First-principles data

hexagonal LaScO<sub>3</sub> in P-6m2, #187
functional: HSE
volume per atom: 19 Å3/atom
experimental value: LaScO3 (Pnma): volume 13.31 Å³/atom (diffraction)

half-Heusler CuMgSb in F-43m
functional: HSE
volume per atom: 20 Å3/atom
experimental value: volume 19.55 Å³/atom (diffraction)

monoclinic NaAgO<sub>2</sub> in C2/c, #15
functional: HSE
volume per atom: 15 Å3/atom

Bi4As2Se3 in P-3m1, -2% uniaxial strain along [1-100]
functional: r2SCAN+D3(BJ)
volume per atom: 28 Å3/atom

MgSbS in Pmn21
functional: GGA-PBEsol
volume per atom: 23 Å3/atom

ZnGeO3 in P-1
functional: GGA-PBEsol
volume per atom: 14 Å3/atom

tetragonal LaPdZnPb2 in I-4m2, tetragonal
functional: PET-OMAD-S (machine-learned potential)
volume per atom: 24 Å3/atom

rhombohedral Zr<sub>2</sub>Mo<sub>3</sub>Cr in R-3m, #166
functional: MACE-MPA-0 (machine-learned potential)
volume per atom: 18 Å3/atom

Sr2PdAuN in P4/mmm
functional: MS-B86bl
volume per atom: 23 Å3/atom

monoclinic BaSe<sub>2</sub> in C2/c, #15
functional: AM05
volume per atom: 32 Å3/atom
experimental value: volume 33.10 Å³/atom (diffraction)

FeAlH6 in R-3
functional: GGA-PBEsol
volume per atom: 7 Å3/atom

alpha-ZnP2 in P43212, -2.25% uniaxial strain along [001]
functional: r²SCAN
volume per atom: 19 Å3/atom
experimental value: unstrained ZnP2 (P43212): volume 19.82 Å³/atom (diffraction)

M'-LuTaO<sub>4</sub> in P2/c, #13
functional: PET-OMAD-S (machine-learned potential)
volume per atom: 12 Å3/atom
experimental value: volume 11.92 Å³/atom (diffraction)

tetragonal Rh<sub>2</sub>InSn in P4/mmm, #123
functional: PET-OMAD-S (machine-learned potential)
volume per atom: 16 Å3/atom

tetragonal ordered SnSe<sub>0.5</sub>Te<sub>0.5</sub> in P4/nmm, #129
functional: PET-OMat-S (machine-learned potential)
volume per atom: 30 Å3/atom

rhombohedral CsNbF<sub>6</sub> in R-3m, #166
functional: SCAN+rVV10
volume per atom: 18 Å3/atom
experimental value: CsNbF6 (R-3): volume 18.22 Å³/atom (diffraction)

monoclinic ordered Ge<sub>0.5</sub>Si<sub>1.5</sub>C<sub>3</sub> in Cm, #8
functional: PET-OMAD-S (machine-learned potential)
volume per atom: 10 Å3/atom

trigonal HfNb<sub>2</sub>VN<sub>4</sub> in P3m1, #156
functional: HSE
volume per atom: 10 Å3/atom

rhombohedral SrAg<sub>2</sub>PbCl<sub>6</sub> in R-3, #148, at 3 GPa
functional: r²SCAN
volume per atom: 26 Å3/atom

ilmenite-type CaSnO<sub>3</sub>, -3% uniaxial strain along [11-20]
functional: r2SCAN+D3(BJ)-ATM
volume per atom: 13 Å3/atom
experimental value: unstrained CaSnO3 (R-3): volume 13.29 Å³/atom (diffraction)

monoclinic Y<sub>6</sub>Ge<sub>3</sub>Se<sub>2</sub>S in C2/m, #12
functional: SOGGA
volume per atom: 23 Å3/atom

tetragonal AgTaF<sub>6</sub> in P4<sub>2</sub>/mcm, #132
functional: SevenNet-0 (machine-learned potential)
volume per atom: 16 Å3/atom
experimental value: volume 14.98 Å³/atom (diffraction)

rhombohedral TiAs<sub>2</sub>S<sub>6</sub> in R3, #146
functional: r2SCAN+D3(BJ)
volume per atom: 24 Å3/atom

kesterite Ag<sub>2</sub>ZnSiSe<sub>4</sub>
functional: PET-MAD-S 1.6 (machine-learned potential)
volume per atom: 24 Å3/atom